First-principles data

MnZrO3 [R3c] | HSE | calculated least direct gap 4.56 eV | calculated band gap with spin-orbit coupling 4.53 eV
ordered K0.75Li0.25Ge [Pnma] | HSE | calculated least direct gap 1.63 eV | calculated band gap with spin-orbit coupling 1.59 eV
Mn2InGaAl2Te6Se2 [Pm] | HSE | calculated least direct gap 1.23 eV
Y2GeTe4 [Imma] | r2SCAN+rVV10 | calculated least direct gap 0.96 eV
CeSiC2 [I-42d] | HSE | calculated least direct gap 0.61 eV | density 6.14 g/cm³ | energy above competing phases 517 meV/atom
Ir2WO6 [Pna21] | B3LYP | calculated least direct gap 1.50 eV | density 10.97 g/cm³ | energy above competing phases 65 meV/atom
TbRuO4 [P21/c] | HSE (remark: 4f levels left out) | calculated least direct gap 1.91 eV | calculated band gap with spin-orbit coupling 1.80 eV
corundum-type Mg4Ta2O9 [P-3c1] | HSE | calculated least direct gap 5.98 eV
Li3Sb [Fm-3m] | HSE | calculated least direct gap 3.03 eV; vs experiment: Li3Sb (Fm-3m): smallest direct gap = 3.1 eV (film, optical)
PbAuInO5 [P212121] | r2SCAN+rVV10 | calculated least direct gap 1.10 eV
MgReN3 [Cmme] | HSE | calculated least direct gap 1.48 eV
ScRhW3O12 [R-3] | HSE | calculated least direct gap 3.86 eV | calculated band gap with spin-orbit coupling 3.77 eV